DFT results

- Na in Pm-3n: PBE electronic density of states near the Fermi level (within about 0.2 eV) 0.466 states/eV per atom
- Al4NiPt2Co in Amm2, biaxially strained by +1.5% in the ordered crystal's own (001) plane: r2SCAN electronic density of states near the Fermi level (within about 0.4 eV) 0.458 states/eV per atom
- NbTaLi2O6 in R3: WC energy relative to the composition-weighted average of LiTaO3 and LiNbO3 in their R3c forms 1.322 meV per atom
- CoMnLi2As2 in P-4m2: PBE (remark: doubtful) lattice parameter a 3.808 Å, c-axis length 6.226 Å
- CaSO4 in F-43m, neutral missing S atom (VS), 24-atom simulation cell, with respect to the elemental phases: PBE defect formation enthalpy ΔH_f 13.83 eV
- fluorite-type In2Au, (111)-oriented surface, 3.9 Å thin film: PBE surface energy γ 0.46 J m⁻²
- B19 PtMo, (100)-oriented surface, 9.0 Å thin film: PBE nearest-neighbor distance averaged over all atoms 2.674 Å, separation of the film's two opposite outermost atomic planes 6.748 Å, shortest interatomic distance d_min 2.644 Å
- PtVSi in P63/mmc: PBEsol formation energy from the elements -0.59 eV per atom
- Ga6In2As5N3 in Pm: r2SCAN V/N 18.9 Å3/atom
- NiSi2 in Fm-3m, neutral Si interstitial, 24-atom cell: optB88-vdW electronic density of states near the Fermi level (within about 0.4 eV) 0.318 states/eV per atom
- alpha-Zr, (11-20)-oriented surface, 8.1 Å thin film: PBEsol (remark: doubtful: it includes the strain energy of another functional's geometry) surface energy γ 1.96 J m⁻² [measured: Zr (α (hcp), P63/mmc): mean surface energy = 1.9 J/m²]
- HgTe in F-43m, Al replacing Hg (AlHg), 1 out of 16: r2SCAN lattice parameter a 6.567 Å, doped-site bond distance d_avg, averaged over the 4 nearest neighbours 2.665 Å, change in average atomic volume -0.362 %
- NaTl-type ZnLi in Fd-3m, (111)-oriented surface, 10.7 Å thin film: revPBE (remark: doubtful: it includes the strain energy of another functional's geometry) surface energy γ 0.79 J m⁻²
- In5Ta2Hf4 in C2/c: r2SCAN (remark: doubtful: it includes the strain energy of another functional's geometry) formation energy from the elements -0.13 eV per atom
- HgZn3Cd8S2Se10 in P1: PBE lattice parameter a 8.196 Å, lattice constant b 8.526 Å, c-axis length 11.03 Å
- NiCoO3 in R-3: PBEsol lattice parameter a 4.782 Å, c-axis length 13.00 Å
- ZrHf3S8 in P2/m, 2D sheet, 2-layer: PBE+D3(BJ) nearest-neighbor distance averaged over all atoms 2.544 Å, height difference Δz between the highest and lowest atoms 8.701 Å, average layer spacing d_avg 5.780 Å
- Sb2Te3 in Pnma, 2D sheet, 2-layer: revPBE+D3(BJ) CBM depth below vacuum 3.92 eV
- TiZrPb2O6 in Pmm2: r2SCAN (remark: doubtful: it includes the strain energy of another functional's geometry) formation energy from the elements -2.68 eV per atom
- BiSn, (001)-oriented slab, thickness of about 10 Å, with substitution of the outermost Sn by Zn: LDA vacuum work function 4.37 eV
- BiSbTe3 in C2/m, 2D sheet, 2-layer: LDA computed smallest direct gap 0.441 eV
- AgCuAl in Imm2, neutral Al-on-Cu antisite, 27-atom cell: r2SCAN electronic density of states near the Fermi level (within about 0.4 eV) 0.215 states/eV per atom
- CuSn, (10-10)-oriented slab, slab thickness of about 7 Å: RPBE electronic density of states near the Fermi level (within about 0.2 eV) 0.521 states/eV per atom
- ZrTe2 in P-3m1: r2SCAN+D3(BJ)+SOC (remark: doubtful: it includes the strain energy of another functional's geometry) formation energy from the elements -1.04 eV per atom [measured: formation enthalpy = -294.1 kJ/mol (powder, 298.15 K, fluorine combustion calorimetry)]